First-principles data

| compound | space group | case | lab value | method | remark | result |
|---|---|---|---|---|---|---|
| HfW2VC4 (hafnium tungsten vanadium carbide) | P4/mmm | at the lattice parameters of HfTa2VC4 | - | LDA | - | theoretical band gap 0.00 eV |
| aluminum niobate | I4_1md | - | - | GGA-PBEsol | - | volume 10.3 Å³/atom |
| SrNiRuGe2 (strontium nickel ruthenium germanide) | I-4m2 | -3% biaxial strain parallel to (001) | - | HSE06 | - | lowest optical phonon at the zone centre (negative if imaginary) 133.7 cm⁻¹ |
| B2 potassium hydride | - | -1.2% biaxial strain parallel to (001) | - | PBE0 | without LO-TO splitting | highest zone-center phonon 423 cm-1 |
| LuOs2Al2B (lutetium osmium aluminum boride) | P4/mmm | - | - | GGA-PBEsol | doubtful | density 11.11 g/cm³; mean distance to the nearest neighbour 2.317 Å; lattice constant c 5.341 Å; mean distance from the Lu site to its 2 nearest neighbours 2.670 Å |
| intermetallic Y2CuAgSn | Amm2 | P = 6 GPa | - | GGA-PBEsol | without LO-TO splitting | highest zone-center phonon 213 cm-1 |
| intermetallic Ba2NiCu | R3m | - | - | optPBE-vdW | - | theoretical band gap 0.00 eV |
| Ti2CuAs4 (titanium copper arsenide) | P-4m2 | - | - | HSE06 | - | density of states within about 0.2 eV of the Fermi level 0.224 states/eV per atom |
| MoWSe2Te2 | P3m1 | - | - | LDA | doubtful: it includes the strain energy of another functional's geometry | formation energy -0.37 eV/atom |
| CsLi2P | R-3m | - | - | r²SCAN | - | electron effective mass 0.30 m_e |
| Sc2HfInC (scandium hafnium indium carbide) | P4/mmm | uniaxial strain ε = +0.5% along [110] | - | r²SCAN | - | density of states within about 0.2 eV of the Fermi level 0.392 states/eV per atom; energy relative to the unstrained cell 0.309 meV/atom; uniaxial stress, positive in tension 1.052 GPa |
| Mg2CdO3 (magnesium cadmium oxide) | P-3m1 | P = 2 GPa | - | HSE12 | - | theoretical smallest direct gap 4.397 eV |
| silicon disulfide | Pna2_1 | +1.5% biaxial strain parallel to (001) | unstrained SiS2 (bulk chain structure of edge-sharing tetrahedra, Ibam): highest zone-centre phonon = 630 cm⁻¹ (Raman) | HISS | without LO-TO splitting | highest zone-center phonon 597 cm-1 |
| KBaSrLa3Ca6 | I4mm | - | - | SOGGA | - | volume 43.2 Å³/atom |
| bismuth niobate | Cmc2_1 | uniaxial strain ε = +0.75% along [010] | - | r²SCAN | - | lowest optical phonon at the zone centre (negative if imaginary) -110.2 cm⁻¹; mean electronic relative permittivity 5.881; long-wavelength refractive index (mean over directions) 2.425 |
| KTaO3 | Pm-3m | +1% uniaxial strain along [110] | unstrained KTaO3 (Pm-3m): smallest direct gap = 4.15 eV (295 K, spectroscopic ellipsometry) | MGGAC | - | theoretical smallest direct gap 3.329 eV |